PBE predicts that NbTi2W3N6 [P3m1] has a density of states N(E) averaged over approximately EF ± 0.4 eV of 0.409 states/eV per atom.

When unstrained NaFeO2 (Pna21) is measured, the volume is 13.60 Å³/atom (diffraction). AM05 predicts that sodium ferrite (NaFeO2) [C2/m] (+1% (001) biaxial strain) has a cell volume per atom of 10.7 Å³/atom.

PBEsol predicts that Co3Cu3Sn2 [R-3m] (remark: doubtful: it includes the strain energy of another functional's geometry) has a ΔHf of 0.10 eV atom⁻¹.

In experiments on AlSb (sphalerite, F-43m) at ambient pressure, the density is 4.218 g/cm³. In experiments on AlSb (zinc blende, F-43m) at ambient pressure, a = 6.1 Å. r²SCAN gives zinc-blende aluminum antimonide (pressure: 4.5 GPa) an a of 6.031 Å, a mass density of 4.504 g cm⁻³, an average nearest-neighbour interatomic distance of 2.611 Å, a shortest Sb–neighbor distance in the first coordination shell of 2.611 Å, a maximum first-shell Sb–neighbour separation r_max of 2.611 Å and a relative volume variation of -6.659 %.